Simulation summary

| formula | symmetry | case | method | cell volume per atom [Å³/atom] | observed |
|---|---|---|---|---|---|
| Li<sub>2</sub>CaGeO<sub>4</sub> | I-42m, No. 121 | +4.5% biaxial strain in the (001) plane | PBEsol+D3 | 11.2 | unstrained Li2CaGeO4 (I-42m): volume 10.89 Å³/atom (diffraction) |
| InN | - | at 3 GPa | PET-MAD-S 1.6 (machine-learned potential) | 15.2 | InN (P63mc) at ambient pressure: volume 15.39 Å³/atom (diffraction) |
| RhO<sub>2</sub> | P4<sub>2</sub>/mnm, No. 136 | at 1.5 GPa | DFT (r2SCAN) | 10.3 | - |
| V | Im-3m, No. 229 | at 12 GPa | MEAM (force field) | 13.0 | V (Im-3m) at ambient pressure: volume 13.83 Å³/atom (diffraction) |
| TlBiSe<sub>2</sub> | R-3m, No. 166 | - | PET-OMAD-S (machine-learned potential) | 28.6 | - |
| LaPb<sub>3</sub> | Pm-3m, No. 221 | - | r2SCAN+D3(BJ) | 29.6 | volume 29.52 Å³/atom (diffraction) |
| BN | F-43m | - | DFT (PBEsol) | 5.9 | volume 5.91 Å³/atom (diffraction) |
| Ti<sub>4</sub>Al<sub>2</sub>CN | P-3m1, No. 164 | - | DFT (PBEsol) | 13.2 | - |
| damiaoite (PtIn<sub>2</sub>) | - | - | DFT (PBEsol) | 21.6 | volume 21.48 Å³/atom (diffraction) |
| Tl | P6<sub>3</sub>/mmc, No. 194 | at 0.5 GPa | DFT (PBEsol) | 28.1 | Tl (P63/mmc) at ambient pressure: volume 28.04 Å³/atom (5 K, diffraction) |
| TiNb<sub>2</sub>N<sub>3</sub> | P-6m2, No. 187 | - | MACE-MPA-0 (machine-learned potential) | 10.6 | - |
| C15 Pt<sub>2</sub>La | - | - | DFT (PBEsol) | 19.3 | volume 19.63 Å³/atom (diffraction) |
| brucite MgH2O2 | P-3m1 | at 1.5 GPa | PBEsol+D3(BJ) | 7.4 | MgH2O2 (P-3m1) at ambient pressure: volume 8.15 Å³/atom (diffraction) |
| inverse perovskite K<sub>3</sub>AuO | - | -1.5% biaxial strain in the (001) plane | PBEsol+D3 | 26.4 | unstrained K3AuO (Pm-3m): volume 28.78 Å³/atom (diffraction) |
| NaH | Fm-3m, No. 225 | - | PET-OMAD-S (machine-learned potential) | 13.8 | volume 14.53 Å³/atom (diffraction) |
| SrAl<sub>4</sub> | I4/mmm, No. 139 | - | DFT (PBEsol) | 21.8 | - |